First-principles data

Compound  Symmetry  System  Functional  Remark  Result  observed
As$_2$BiHf$_3$Ru$_3$  P3  (0001) biaxial strain, ε$_∥$ = +4.5%, ε$_⊥$ = 0  GGA-PBEsol  -  average nearest-neighbour interatomic distance 2.669 Å; shortest As–neighbor distance in the first coordination shell 2.569 Å; maximum first-shell bond length around arsenic 2.778 Å  -
PbGe7  P3m1  -  PET-OMat-S (machine-learned potential)  without LO-TO splitting  top zone-centre optical mode 261 1/cm  -
MgO$_2$Zn  P3m1  +1.5% [0001] uniaxial strain  HSE06@PBE  -  theoretical lowest direct band-gap energy E$_{dir}$ 3.545 eV  MgO2Zn (alloy, P63mc): band gap = 4.5 eV (film)
Cl$_4$ITl$_5$  P4/mmm  -  TPSS  -  electron effective mass m* 0.30 m_e  -
InGaPSb  Pmm2  -  MACE-MPA-0 (machine-learned potential)  -  Voigt–Reuss–Hill shear modulus 23.79 GPa; Young's modulus E in the Hill approximation 62.05 GPa; Poisson's ratio ν$_H$ in the Hill approximation 0.304; Vickers hardness H$_V$ from an empirical formula 3.592 GPa; polycrystalline longitudinal elastic wave velocity v$_l$ 4.111 km/s; aggregate shear-wave velocity V$_S$ 2.181 km/s  -
As$_4$OsRu  P2/m  -0.75% [001] uniaxial strain  GW (G0W0 from PBE)  -  theoretical bandgap 0.9 eV  -
Cu$_2$S$_3$Sc$_2$Se  C2  -1% [100] uniaxial strain  GGA-PBEsol  -  E(ε) − E(0) 0.135 meV/atom  -
CuPt-ordered GaInP$_2$  R3m  (0001) plane strained biaxially by -2%  DFT-LDA  -  mean atomic volume 22 Å^3/atom  -
gallium(III) phosphide  -  -  PBEsol0  -  theoretical lowest direct band-gap energy E$_{dir}$ 3.362 eV  smallest direct gap = 2.78 eV (zincblende, 300 K, at zone centre)
Janus SSeSn  P3m1  (0001) plane strained biaxially by -1.2%  PBE+D3(BJ)  -  cell parameter a 3.710 Å; c-axis lattice parameter 5.978 Å; calculated density 5.355 g/cc; average nearest-neighbour interatomic distance 2.631 Å; shortest Sn–neighbor distance in the first coordination shell 2.602 Å; maximum first-shell bond length around tin 2.688 Å  -
Li$_3$Se$_2$TaTe$_2$  F$\bar{4}$3m  -  GGA-PBEsol  doubtful  electron effective mass m* 1.47 m_e  -
CuW  P4/mmm  (001) plane strained biaxially by -2%  PET-OMAD-S (machine-learned potential)  without LO-TO splitting  top zone-centre optical mode 235 1/cm  -